Calculated properties

| formula | space group | method | result | measured |
|---|---|---|---|---|
| La2Zn17 | R-3m | r²SCAN | bulk elastic modulus 88 GPa | - |
| Pd9Au2Sn | P4/mmm | r²SCAN | density of states at the Fermi energy including spin-orbit interaction 0.79 per eV per atom | - |
| Zr5Fe4Ag | P4/mmm | r²SCAN | unscreened free-carrier plasma energy ħω_p 3.28 eV; minimum principal-axis bare plasma energy ħω_p,min 1.96 eV; lowest plasmon frequency 14.39 eV; percentage of solar radiation absorbed by an opaque slab 42 %; luminous transmittance of a 10 nm thick film 22 %; spectral extent of optical hyperbolicity 0.00 eV | - |
| HfNiPdZn | I-4m2 | r²SCAN | magnitude of the Ni quadrupole coupling constant 16.2 MHz; maximum nickel nuclear quadrupole resonance (NQR) frequency 8.10 MHz; main component V_zz of the EFG tensor at Pd -4.91 ×10²¹ V/m²; quadrupole asymmetry parameter for palladium 0.00; magnitude of the Pd quadrupole coupling constant 78.4 MHz; maximum palladium nuclear quadrupole resonance (NQR) frequency 23.5 MHz | - |
| C | Fmmm | r2SCAN+rVV10 | atomic volume 8.8 Å^3/atom | volume = 8.74 Å³/atom (diffraction) |
| CdMg5O6 | C2/m | r²SCAN | energy separation ΔE to the next valence band 0.39 eV | - |
| In2Sn4Sr3 | C2/m | r²SCAN | main component V_zz of the EFG tensor at In 5.97 ×10²¹ V/m²; quadrupole asymmetry parameter for indium 0.31; magnitude of the In quadrupole coupling constant 111 MHz; maximum indium nuclear quadrupole resonance (NQR) frequency 18.4 MHz | - |
| Cu14AuAl | Amm2 | r²SCAN | Cu-3d N(E_F) per eV per Cu atom 0.096; Au-5d N(E_F) per eV per Au atom 0.091; Al-3p N(E_F) per eV per Al atom 0.49 | - |
| Br6CsHfRb | P-31c | r2SCAN+rVV10 | magnitude of the Rb quadrupole coupling constant 7.21 MHz; maximum rubidium nuclear quadrupole resonance (NQR) frequency 3.61 MHz; main component V_zz of the EFG tensor at Hf 0.28 ×10²¹ V/m²; quadrupole asymmetry parameter for hafnium 0.00; magnitude of the Hf quadrupole coupling constant 22.8 MHz; maximum hafnium nuclear quadrupole resonance (NQR) frequency 4.88 MHz | - |
| Ti2Ni9As | P4/mmm | r²SCAN | smallest nickel–nickel separation d_min 2.51 angstrom; minimum Ni–As interatomic distance 2.52 angstrom; minimum Ti–Ni interatomic distance 2.52 angstrom | - |
| In4La15Mg | P4/mmm | r²SCAN | formation enthalpy -0.32 eV atom⁻¹ | - |
| Cl3O10Se2Tb5 | C2/m | r2SCAN shifted to the HSE06 gap | long-wavelength refractive index 1.90; ion-clamped dielectric constant 3.59; index of refraction at 589 nm 1.93; birefringence Δn at long wavelengths 0.100; refractive-index anisotropy at 589 nm 0.107; reciprocal dispersive power 43 | - |